DFT results

1. Nb2Pd3 in Immm, orthorhombic: DFT-r2SCAN electronic DOS in a window of about ±0.2 eV centered on the Fermi energy 0.687 states/eV per atom
2. La2ZnSi in Fm-3m, cubic: MACE-MPA-0 (machine-learned potential) (remark: without LO-TO splitting) highest optical phonon frequency at Γ 182 1/cm
3. YHfRuAg in P4mm, tetragonal: DFT-r2SCAN phonon contribution to the basal-plane electrical resistivity at 300 K 26.48 μΩ·cm, ρ_ph(300 K) along c 22.92 μΩ·cm, λ_e-ph 0.406, electron mean free path (EMFP) at 300 K 5.548 nm
4. HfSnO4 in P-421m, tetragonal: DFT (LDA) calculated E_g^dir 2.390 eV
5. Sc3Ag2Al in P-3m1, trigonal: DFT-HSE06 electronic DOS in a window of about ±0.2 eV centered on the Fermi energy 0.591 states/eV per atom
6. SbAlF6 in R-3, rhombohedral: DFT-HSE06 bulk modulus K 15 GPa
7. Cs2TeI6 in Fm-3m: EV93 mean high-frequency relative permittivity 4.690, n_∞ (orientational average) 2.166, extraordinary minus ordinary refractive index 0.000
8. CClN in Pmmn, at 6 GPa: PET-OMAD-S+D3(BJ) (machine-learned potential) (remark: without LO-TO splitting) highest optical phonon frequency at Γ 2243 1/cm; vs expt.: CClN (Pmmn) at ambient pressure: highest zone-centre phonon = 2210 cm⁻¹ (polycrystal, 78 K, Raman)
9. WAl5 in R32, rhombohedral, +2.4% uniaxial strain along [1-100]: PBEsol+SOC electronic DOS in a window of about ±0.2 eV centered on the Fermi energy 0.262 states/eV per atom
10. Li3NbSe2Te2 in Cmm2, orthorhombic: MACE-MPA-0 (machine-learned potential) (remark: without LO-TO splitting) highest optical phonon frequency at Γ 391 1/cm
11. BaMgAg2V2O8 in P-3, trigonal: DFT-HSE06 calculated E_g^dir 4.700 eV
12. MgIn2SnO6 in R3, rhombohedral, +1% uniaxial strain along [1-100]: DFT-r2SCAN (remark: without LO-TO splitting) highest optical phonon frequency at Γ 632 1/cm
13. SnTaNbO6 in Cm, monoclinic: mTASK calculated band gap E_g 2.89 eV
14. Pt8Ni2ZnHg in I4/mmm: DFT-r2SCAN magnetization M 0.29 Bohr magnetons per atom
15. BiGaF6 in R-3, rhombohedral: DFT-PBEsol ε(0) 9.6
16. TiVZn4 in F-43m: MACE-MPA-0 (machine-learned potential) (remark: not the ground state) atomic volume 14.6 Å³/atom